ordered Hf0.6Zr0.4S2, two-dimensional crystal, +1.5% uniaxial strain along the shortest lattice vector; DFT-PBEsol (remark: doubtful); m_e* 0.49 mₑ
β-ReCl4, uniaxial ε_[001] = +2%, ε_⊥ = 0; PBE+D3(BJ); theoretical direct band gap 0.356 eV
PbSnO3 (P4mm), on the lattice of PbTiO3; DFT-r2SCAN; theoretical energy gap 2.69 eV [measured: unstrained PbSnO3 (Fd-3m): band gap = 2.8 eV (powder, UV-vis diffuse reflectance)]
Sn2InAu2Sb (P-4m2); MACE-MPA-0 (machine-learned potential); isotropic shear modulus μ (Hill approximation) 7.49 GPa; Young's modulus (Voigt–Reuss–Hill average) 21.63 GPa; elastic modulus C11 77.94 GPa; elastic modulus C12 63.89 GPa; elastic modulus C13 51.30 GPa; elastic modulus C33 91.75 GPa